Simulation summary

Rb2Na2Pb4SbAs3 (Cm); DFT (PBEsol); computed band gap: 0.3 eV
CdI2-type YbI2 (P-3m1); r2SCAN+D3(BJ) (remark: doubtful: two programs disagree under rVV10); hole eff. mass (directional harmonic avg.): 6.456 m₀
KSnAs (P63mc), (10-10)-plane biaxial strain: -2%; DFT-LDA; hole eff. mass (directional harmonic avg.): 0.259 m₀; E_strain: 4.735 meV per atom; mean in-plane normal stress in the tension-positive convention: -1.326 GPa
La2NdAg (I4/mmm); DFT (PBEsol); mean atomic volume: 29 Å³/atom
Cd4Zn4Se7Te (Pmm2); Stillinger-Weber (force field); Hill-averaged shear modulus GH: 29.50 GPa; Young's modulus E in the Hill approximation: 76.03 GPa; polycrystalline Poisson's ratio ν (Hill average): 0.289; speed of sound (longitudinal, polycrystalline): 4.215 km s⁻¹; transverse wave speed cT in a polycrystalline solid: 2.298 km s⁻¹; Debye characteristic temperature from elastic data: 258.1 K
IrCoNi2Al4 (Pmmm); r2SCAN meta-GGA; magnetization M: 0.2 μB per atom
Pb2CoPO6 (Fm-3m); r2SCAN meta-GGA (remark: without LO-TO splitting); highest-frequency Γ mode without LO–TO splitting: 667 1/cm
ScBr2I (C2/m); HSE06+D3; bulk modulus B: 11 GPa
Ca2FeO3 (Immm); PET-OMat-S (machine-learned potential) (remark: without LO-TO splitting); highest-frequency Γ mode without LO–TO splitting: 671 1/cm
As2Ga2S3Te3 (R3m), (0001)-plane biaxial strain: +1%; rev-vdW-DF2; mean atomic volume: 24 Å³/atom
Ga4SbAs3 (Pm); r2SCAN50 (remark: doubtful: it includes the strain energy of another functional's geometry); energy relative to the ordered P63mc structure: 7.258 meV per atom
LaNiAl (C2/m); HSE06 hybrid DFT; DOS within ~0.2 eV of EF: 0.378 states/eV per atom; Hill-averaged shear modulus GH: 37.10 GPa; Young's modulus E in the Hill approximation: 94.16 GPa; polycrystalline Poisson's ratio ν (Hill average): 0.269; speed of sound (longitudinal, polycrystalline): 4.439 km s⁻¹; transverse wave speed cT in a polycrystalline solid: 2.496 km s⁻¹
Na2PdNiH6 (P-3m1); MACE-MPA-0 (machine-learned potential); mean atomic volume: 11 Å³/atom
BiAs2Te3 (P-3m1), under +1.2% shear between [1-100] and [0001]; SCAN+rVV10; E_strain: 0.460 meV per atom; stress in shear: 0.455 GPa
HfCrAl6 (P4/mmm); MACE-MPA-0 (machine-learned potential); mean atomic volume: 16 Å³/atom
MoIrNi (P21/m); r2SCAN+rVV10; DOS within ~0.2 eV of EF: 0.726 states/eV per atom
lead sulphide (PbS) (Pm-3m); PET-OMAD-S (machine-learned potential); mean atomic volume: 23 Å³/atom; vs lab value: PbS (Fm-3m): volume = 25.98 Å³/atom (200 K, diffraction)
Mg2YAsO6 (R3), R3 order with 54% unlike pairs; mBEEF; E_rel (reference: R3 ordering, 100% unlike pairs): -28.19 meV per atom
cobalt phosphosulphide (CoPS) (P213); HSE06 hybrid DFT; computed smallest direct gap: 2.435 eV
MnNbS4 (P2/m), on the lattice of NbWS4; r2SCAN+D3(BJ); optical reflectivity at a wavelength of 589 nm: 28.72 %; n at 589 nm: 2.639; imaginary part of the refractive index at 589 nm: 1.252; n at 193 nm: 1.618; imaginary part of the refractive index at 193 nm: 1.837
SrBiSeS (R3m); WC; DOS within ~0.2 eV of EF: 0.532 states/eV per atom; mean carrier speed at the Fermi energy: 4.326 10⁵ m/s
Hf4BC3 (Pm-3m); PET-MAD-S 1.6 (machine-learned potential); speed of sound (longitudinal, polycrystalline): 5.771 km s⁻¹; transverse wave speed cT in a polycrystalline solid: 3.585 km s⁻¹; Debye characteristic temperature from elastic data: 502.6 K
hexagonal La2O3 (P-3m1), -2% biaxial strain in the (11-20) plane; DFT (PBEsol); out-of-plane strain ε⊥ for the (11-20) orientation: 2.080 %
NbSeS (P-3m1), ordering with P-3m1 symmetry, 12% of pairs unlike; rev-vdW-DF2; formation energy per atom: -1.0 eV atom⁻¹
IrNiCu3Al5 (P4mm); r2SCAN+rVV10; mean atomic volume: 13 Å³/atom
Pt3Cu4 (R3m); r2SCAN meta-GGA; DOS within ~0.2 eV of EF: 0.462 states/eV per atom
zinc silicon nitride (ZnSiN2) (R-3m); DFT (PBEsol) (remark: without LO-TO splitting); highest-frequency Γ mode without LO–TO splitting: 1191 1/cm
Sc2HfZr3Al6 (Imm2), ordering with Imm2 symmetry, 67% of pairs unlike; r2SCAN meta-GGA; density: 5.095 g/cm3; average distance from each atom to its closest neighbor: 2.975 Å
Cd5Hg2STe6 (Cm), (001)-plane biaxial strain: +2.4%; PET-MAD-S 1.6+D3(BJ) (machine-learned potential); mean atomic volume: 34 Å³/atom
Ge4SSeTe2 (I-42m); DFT (PBEsol); optical reflectivity at a wavelength of 589 nm: 42.69 %; n at 589 nm: 2.867; imaginary part of the refractive index at 589 nm: 2.249; n at 193 nm: 1.152; imaginary part of the refractive index at 193 nm: 2.106
Nb3Co2PtSi3 (P3m1); DFT-LDA; magnetization M: 0.0 μB per atom
HfPdCdAl (F-43m); DFT (PBEsol); bulk modulus B: 136 GPa